| compound | symmetry | system | theory | result | lab value |
|---|---|---|---|---|---|
| PbTi2SnO6 | P4/mmm | - | SCAN | energy of formation -2.5 eV/atom | - |
| CaCu5-type LaCo5 | - | - | PBEsol | density of states within about 0.2 eV of the Fermi level 1.585 states/eV per atom; spin polarisation near the Fermi level -79.61 %; largest spin moment on one atom 1.449 μB | ordered moment 1.6 μB (for Co, 293 K, time-of-flight neutron powder diffraction) |
| MnWF6 | R-3 | -1.6% equibiaxial strain in (0001) | PW91 | density of states within about 0.2 eV of the Fermi level 0.841 states/eV per atom; spin polarisation near the Fermi level -100 %; largest spin moment on one atom 4.564 μB | - |
| GdLuO3 | P3m1 | in the unit cell of LaLuO3 | MACE-MPA-0 (machine-learned potential) | elastic constant C11 155.7 GPa; elastic constant C12 100.8 GPa; elastic constant C13 50.64 GPa; elastic constant C33 117.8 GPa; elastic constant C44 31.80 GPa | - |